Simulation summary

Crystal, Space group, System, Functional, Result, measured
Ga4SiAs2S, I-42m, -, HSE06+D3, volume 21.5 Å^3/atom, -
Li5AlS4, P21/m, -, HSE06, theoretical energy gap 4.68 eV, -
KPbBiF6, P-6, -, GGA-PBE, volume 15.8 Å^3/atom, -
AsTeI, C2/m, -, r2SCAN+rVV10, volume 31.9 Å^3/atom, -
Rb2HgF4, I4/mmm, -, DD-r2SCANH with spin-orbit coupling, minimum direct energy gap less the fundamental gap with the dielectric-dependent hybrid DD-r²SCANH 1.71 eV, -
Rb2O, P-3m1, -, r2SCAN+rVV10, volume 25.9 Å^3/atom, Rb2O (Fm-3m): volume 25.52 Å³/atom (diffraction)
Ni2In3, P-3m1, -, GGA-PBE, ΔHf -0.16 eV atom⁻¹, formation enthalpy -104 kJ/mol (at 298 K)
Cs2YbCdF6, Fm-3m, -, r²SCAN, theoretical density 5.88 g/cm3; E_coh 4.15 eV atom⁻¹; total DOS at the Fermi energy 0.383 per eV per atom, -
Li3Ga(BO3)2, P-1, -, r²SCAN, theoretical energy gap 4.96 eV, -
Zn2SiS4, Fd-3m, -, HSE06, theoretical energy gap 1.77 eV, -
FeZrOF5, Cmcm, -, GGA-PBE, maximum atomic magnetic moment μ_max 3.23 Bohr magnetons; magnetization 0.00 T; ferromagnetic stabilization energy relative to the lowest competing magnetic order -491 meV per magnetic atom, -
thallium cobalt trichloride, P63/mmc, -, r2SCAN+U, theoretical density 4.96 g/cm3, -
Cs2Hg2InPb, C2/m, -, r²SCAN, theoretical density 7.64 g/cm3; E_coh 1.44 eV atom⁻¹; total DOS at the Fermi energy 0.62 per eV per atom, -
NaVO3, Pnma, -, r²SCAN, theoretical energy gap 3.34 eV, "NaVO3 (C2/c): band gap 3.1 eV (powder, 295 K, diffuse reflectance)"
LiAlC, Pnma, -, r²SCAN, ΔHf -0.23 eV atom⁻¹, -
MnTiO3, Pnma, -, r2SCAN+U, maximum atomic magnetic moment μ_max 4.19 Bohr magnetons; magnetization 0.00 T; ferromagnetic stabilization energy relative to the lowest competing magnetic order -19 meV per magnetic atom, "MnTiO3 (R-3): ordered moment 4.55 μB (for Mn, at 4.2 K, by neutron diffraction)"
Pr2Co2Al, C2/c, -, GGA-PBE, volume 20.4 Å^3/atom, volume 20.27 Å³/atom (diffraction)
Lu2O2Te, I4/mmm, -, r²SCAN, theoretical density 9.36 g/cm3; formation energy ΔEcp relative to the most competing phases -60 meV atom⁻¹; E_coh 6.48 eV atom⁻¹, -
Co2WCl7, P2/c, -, r2SCAN+U+rVV10, lowest Γ-point optical vibrational wavenumber 17 cm-1; highest Γ-point phonon frequency without LO–TO splitting 324 cm-1, -
CaCu2Si2, I4/mmm, ISPIN = 1, r²SCAN, theoretical density 4.62 g/cm3; E_coh 4.27 eV atom⁻¹; total DOS at the Fermi energy 0.29 per eV per atom, -
cesium magnesium iodide, Pm-3m, -, HSE06, theoretical energy gap 2.14 eV, "CsMgI3 (CsNiCl3 type, P63/mmc): band gap 4.8 eV (approximate value)"
BaMnPdAs2, P4/nmm, -, r²SCAN, ΔHf -0.89 eV atom⁻¹, -
Pd2PbSn3, Fmm2, -, r²SCAN, incompressibility 86 GPa, -
Cs2Cd3Se4, Ibam, -, r2SCAN+rVV10, theoretical energy gap 2.14 eV, -
Li5Fe2N4, C2, -, r2SCAN+rVV10, ΔHf -0.46 eV atom⁻¹, -
Na2LaAcO4, P21/m, -, r²SCAN, theoretical density 5.80 g/cm3; formation energy ΔEcp relative to the most competing phases 32 meV atom⁻¹; E_coh 5.43 eV atom⁻¹, -
NiMnTi2O6, P1, -, r2SCAN+U, maximum atomic magnetic moment μ_max 4.10 Bohr magnetons; magnetization 0.33 T; ferromagnetic stabilization energy relative to the lowest competing magnetic order -12 meV per magnetic atom, -
potassium metavanadate, Ima2, -, r2SCAN+rVV10, theoretical density 2.91 g/cm3; E_coh 5.41 eV atom⁻¹, "KVO3 (orthorhombic, Pbcm): density 2.848 g/cm³ (calculated from measured cell, X-ray density)"
ZrVW, Cmcm, -, GGA-PBE, ΔHf -0.08 eV atom⁻¹, -
iron trifluoride, P6322, "double counting: following, kelvin: 600", PBEsol+DMFT at 600 K, "proportion of states on the magnetic ions at the poorer edge of the DMFT band gap, defined as 0 if the gap is absent or set by a broad band 51 %", -
ordered NaTa0.5Nb0.5O3, P21, -, r²SCAN, theoretical density 5.87 g/cm3; formation energy ΔEcp relative to the most competing phases 3 meV atom⁻¹; E_coh 6.18 eV atom⁻¹, -
tetragonal Mn2RhSn, I-4m2, -, r²SCAN, volume 15.7 Å^3/atom, -